DFT-r2SCAN run on In5N2P2Sb in R3m, no. 160, under 4 GPa finished: atomic volume = 21.9 A^3/atom
DFT-PBEsol run on Nb2Ag in Fmmm, no. 69 finished: atomic volume = 17.1 A^3/atom
r²SCAN+D3(BJ) run on TaIr3 in R-3m, no. 166 finished: atomic volume = 14.7 A^3/atom; vs experiment: TaIr3 (Pm-3m): volume = 14.67 Å³/atom (diffraction)
LAK run on GaAl4N5 in Imm2, no. 44 finished: atomic volume = 10.7 A^3/atom
rev-vdW-DF2 run on TaW3S5Se3 in Cm finished: atomic volume = 19.3 A^3/atom
rVV10 run on CCl3F3Pb in C2/m, no. 12 finished: atomic volume = 23.4 A^3/atom
HSE12s+SOC run on YRh2Zn3 in P6/mmm finished: atomic volume = 16.8 A^3/atom
rVV10 run on Si6H22N2O6P2 in P21/c finished: atomic volume = 12.1 A^3/atom
DFT-r2SCAN run on CrSi in P213, +3% biaxial strain in the (110) plane finished: atomic volume = 12.3 A^3/atom; vs experiment: unstrained CrSi (P213): volume = 12.33 Å³/atom (diffraction)
DFT-r2SCAN run on MgTa2O6 in P42/mnm, no. 136, uniaxial strain ∥ [110]: -3% finished: atomic volume = 11.2 A^3/atom; vs experiment: unstrained MgTa2O6 (P42/mnm): volume = 11.38 Å³/atom (diffraction)
r²SCAN+D3(BJ) run on C4O2Se4 in P21/c, no. 14, under 6 GPa finished: atomic volume = 15.0 A^3/atom
PET-OMat-S (machine-learned potential) run on ReNiSn in P4/nmm finished: atomic volume = 17.2 A^3/atom
DFT-r2SCAN run on α-TiPt, (100) in-plane biaxial strain of -1% finished: atomic volume = 15.3 A^3/atom; vs experiment: unstrained TiPt (Pm-3m): volume = 16.26 Å³/atom (diffraction)
HSE12s run on Ir2Ni in P-3m1, -0.75% biaxial strain in the (11-20) plane finished: atomic volume = 12.8 A^3/atom
EAM (force field) run on TiTaCu5Pt in Pmm2, no. 25, (001) in-plane biaxial strain of -2.4% finished: atomic volume = 13.1 A^3/atom
PET-OMat-S (machine-learned potential) run on Ti2Pd2GaSb in Pmn21, no. 31 finished: atomic volume = 18.9 A^3/atom
HSE06+D3 run on Rn in Im-3m, no. 229 finished: atomic volume = 76.9 A^3/atom
DFT-PBEsol run on V5Se4 in I4/m, no. 87, (001) in-plane biaxial strain of +1.5% finished: atomic volume = 15.7 A^3/atom
SevenNet-0 (machine-learned potential) run on Ba5ZnCd5 in Amm2, no. 38, (001) in-plane biaxial strain of -1% finished: atomic volume = 36.5 A^3/atom
DFT-r2SCAN run on SnSi3C2Ge2 in Cm, no. 8, under 1.5 GPa finished: atomic volume = 15.8 A^3/atom
DFT-r2SCAN run on ScPd4ZnGa2 in I-4m2, no. 119 finished: atomic volume = 15.1 A^3/atom
DFT-PBEsol run on MnCdNi2 in I4/mmm, no. 139 finished: atomic volume = 13.0 A^3/atom
r²SCAN+rVV10 run on Re5S2Se4Te4 in P3m1, no. 156 finished: atomic volume = 21.4 A^3/atom
DFT-r2SCAN run on NaAc2FeSe6 in Fm-3m, no. 225 finished: atomic volume = 25.1 A^3/atom
DFT-r2SCAN run on Ti2CoAl5 in P4/mmm, no. 123, under 1.5 GPa (remark: doubtful) finished: atomic volume = 14.6 A^3/atom
DFT-PBEsol run on Hf4InC3 in P63/mmc, no. 194 finished: atomic volume = 14.8 A^3/atom
DFT-PBEsol run on Ba2N6BrCl in Pm finished: atomic volume = 19.3 A^3/atom
DFT-r2SCAN run on MnAg2Sn in Fm-3m finished: atomic volume = 18.5 A^3/atom
PET-OMat-S (machine-learned potential) run on RuCo3GeSi3 in R3, no. 146, (0001) in-plane biaxial strain of -2% finished: atomic volume = 11.6 A^3/atom
DFT-HSE06 run on ZnCd3SeTe3 in Amm2, no. 38 finished: atomic volume = 32.0 A^3/atom
DFT-PBEsol run on Au3Cu in Pmmn, no. 59, (001) in-plane biaxial strain of +1.6% finished: atomic volume = 15.9 A^3/atom; vs experiment: unstrained Au3Cu (Pm-3m): volume = 15.58 Å³/atom (diffraction)
r²SCAN+rVV10 run on SnO in Pnma finished: atomic volume = 19.1 A^3/atom; vs experiment: SnO (P4/nmm): volume = 17.46 Å³/atom (diffraction)